Simulation summary

OsNa2Cl6 [No. 148] by rVV10 -> average volume per atom 23 Å^3/atom
NbPt [Pnma] by HISS -> average volume per atom 16 Å^3/atom
C3H3BrN2O3 [P21/m], -1% biaxial strain in the (001) plane by r²SCAN+rVV10 -> average volume per atom 11 Å^3/atom
Be2Cd2SeTe3 [No. 156] by LDA -> average volume per atom 26 Å^3/atom
Cu2CaO3 [No. 59] by r²SCAN -> average volume per atom 12 Å^3/atom
Ga4C2SSe [No. 82] by r²SCAN -> average volume per atom 16 Å^3/atom
Ti2N2O [No. 164] by r²SCAN -> average volume per atom 10 Å^3/atom
Sc3SbIn2F14 [No. 44] by r²SCAN -> average volume per atom 15 Å^3/atom
Zr2HfS6 [No. 12] by rev-vdW-DF2 -> average volume per atom 22 Å^3/atom
SnSrP2O8 [No. 12] by SevenNet-l3i5 (machine-learned potential) -> average volume per atom 14 Å^3/atom; vs expt.: SnSrP2O8 (C2/c): volume 13.23 Å³/atom (293 K, diffraction)
PtAgKF6 [No. 149], +1% biaxial strain in the (0001) plane by r²SCAN -> average volume per atom 17 Å^3/atom
SnSr3Se [No. 221] by LDA -> average volume per atom 36 Å^3/atom